First-principles data

formula  symmetry  measured  functional  volume per atom [Å³/atom]
CaCd3O4  Pm-3m  -  PET-OMAD-S (machine-learned potential)  13
SrCu2Si2  I4/mmm, #139  volume 17.64 Å³/atom (diffraction)  DFT-PBEsol  17